Simulation summary

We ran HISS on AgCu$_{3}$ [I4/mmm] and found that its calculated electronic band gap is 0.00 eV.

When Cd$_{2}$HfN$_{4}$Zr [P2/m] is calculated with GGA-PBEsol, the atomic volume is 12.5 Å³/atom.

We ran GGA-PBEsol on As2Te3 [R-3c] and found that its DOS near E$_{F}$ (about ±0.2 eV) is 0.182 states/eV per atom.

When CoCuMg$_{2}$N$_{2}$ [Pmmm] is calculated with r²SCAN, the calculated electronic band gap is 0.00 eV.

When germanium(IV) oxide (GeO$_{2}$) [P2$_{1}$/c] is calculated with GGA-PBEsol, the lowest zone-center optical phonon frequency (negative if imaginary) is -70.14 cm^-1, the mean clamped-ion dielectric constant is 3.117 and the direction-averaged n(0) is 1.766. Experiment gives GeO2 (P42/mnm) an electronic permittivity of 4.1 (in the basal plane). Experiment gives GeO2 (quartz, P3121) a refractive index of 1.735.

When CrPd$_{3}$ [I4/mmm] (-2.4% biaxial strain in the (001) plane) is calculated with GGA-PBEsol, the E$_{strained}$ − E$_{unstrained}$ is 11.89 meV per atom and the half-trace of the in-plane stress tensor (compression negative) is -6.142 GPa.

When B$_{4}$BiP$_{3}$ [Amm2] is calculated with revTPSS, the calculated electronic band gap is 0.00 eV.

When GeHf [Pnma] is calculated with optB88-vdW, the DOS near E$_{F}$ (about ±0.4 eV) is 0.305 states/eV per atom.

We ran r2SCAN-L on Au$_{2}$U [Cmmm] (+1% biaxial strain in the (001) plane) (remark: doubtful: the cells may be in different spin or electronic states, so their differences needn't come from the stated change) and found that its DOS near E$_{F}$ (about ±0.4 eV) is 1.266 states/eV per atom and its maximum local spin moment is 2.817 μ_B. Experiment gives unstrained Au2U (P6/mmm) an ordered moment of 1 μB (for U, 2 K, magnetometry and neutron diffraction).

We ran optPBE-vdW on 4H-ZnS [P63mc] (started as P63mc) and found that its atomic volume is 20.4 Å³/atom. As measured, ZnS (P63mc) has a volume of 19.81 Å³/atom (4-layer polytype, diffraction).

We ran LDA on CdMgS$_{2}$ [P$\bar{4}$m2] and found that its electron effective mass m* is 0.20 m_e.

When Cr$_{3}$Ni$_{5}$ [Cmmm] is calculated with optPBE-vdW (remark: doubtful), the atomic volume is 11.4 Å³/atom.

We ran mBEEF on cubic Laves phase Cr$_{2}$Nb and found that its DOS near E$_{F}$ (about ±0.2 eV) is 1.075 states/eV per atom.

We ran MS-PBEl on Hf$_{3}$S$_{5}$TaTe$_{3}$ [P3m1] (remark: doubtful: it includes the strain energy of another functional's geometry) and found that its heat of formation is -1.10 eV atom⁻¹.

We ran GGA-PBEsol on PTeU [I4/mmm] and found that its lattice constant a is 4.014 angstrom, its c is 16.50 angstrom, its mass density is 9.909 g cm⁻³ and its mean nearest-neighbor separation is 2.838 angstrom. Experimentally, PTeU (I4/mmm) has a = 4.1, c = 17.026 Å (UGeTe type).

We ran PET-MAD-S 1.6+D3(BJ) (machine-learned potential) on α-elemental nitrogen [Pa$\bar{3}$] and found that its atomic volume is 21.6 Å³/atom.

When Fe3SiTe2 [P63/mmc] is calculated with HSE03, the net magnetic moment μ is 1.26 μB per atom.

When AlOZr$_{3}$ [Cmcm] is calculated with SevenNet-l3i5 (machine-learned potential), the compression modulus is 127 GPa.

We ran LDA on MnCoPd2Ni2 [P2/m] and found that its net magnetic moment μ is 1.05 μB per atom.

We ran r²SCAN on As$_{3}$Ga$_{4}$N [Cm] and found that its calculated electronic band gap is 0.00 eV.

We ran rVV10 on CrF$_{6}$InSn [P3] and found that its net magnetic moment μ is 0.33 μB per atom.

We ran vdW-DF-C09 on RbNbCl6 [C2/m] and found that its hole effective mass (harmonic mean over directions) is 1.507 m_e.

When Ag$_{5}$Sn [Amm2] is calculated with r²SCAN, the DOS near E$_{F}$ (about ±0.2 eV) is 0.267 states/eV per atom.

We ran GGA-PBEsol on Ag4CuCl5 [R3m] (+1.6% biaxial strain in the (0001) plane) (remark: doubtful: the gap is so narrow that the bands may be inverted) and found that its electron effective mass m* is 0.22 m_e.

We ran rVV10 on C$_{28}$H$_{24}$N$_{2}$O$_{4}$Se$_{4}$ [P$\bar{1}$] (remark: doubtful) and found that its electron effective mass m* is 2.00 m_e.

We ran r2SCAN+rVV10 on ZrSn3S7Te [P3m1] (-1.6% uniaxial strain along [1-100]) and found that its atomic volume is 24.0 Å³/atom.

When AgMg$_{4}$Pd$_{2}$Rh [R$\bar{3}$m] is calculated with SCAN (remark: doubtful: it includes the strain energy of another functional's geometry), the heat of formation is -0.60 eV atom⁻¹.

We ran rVV10 on C$_{4}$H$_{9}$NO$_{4}$Se [Pc] and found that its calculated electronic band gap is 3.54 eV.

When cesium hexafluoroaurate(V) (CsAuF$_{6}$) [R$\bar{3}$] is calculated with optB86b-vdW (remark: doubtful), the electron effective mass m* is 3.66 m_e.

When AlFeSi$_{2}$ [Cmcm] is calculated with RPA@r2SCAN, the heat of formation is -0.20 eV atom⁻¹.

When MnSb$_{2}$Tb [P4/nmm] is calculated with GGA-PBEsol, the net magnetic moment μ is 1.44 μB per atom.

We ran PET-OMat-S (machine-learned potential) on AgTi$_{2}$Zr$_{2}$ [Cmmm] and found that its modulus of rigidity (Hill average) is 35.88 GPa, its VRH-averaged elastic modulus E is 95.07 GPa, its Voigt-Reuss-Hill Poisson ratio ν$_{VRH}$ is 0.325, its longitudinal wave velocity of the polycrystalline aggregate is 4.614 km s⁻¹, its transverse wave speed c$_{T}$ in a polycrystalline solid is 2.350 km s⁻¹ and its Debye temperature Θ$_{D}$ from the average sound velocity is 290.1 K.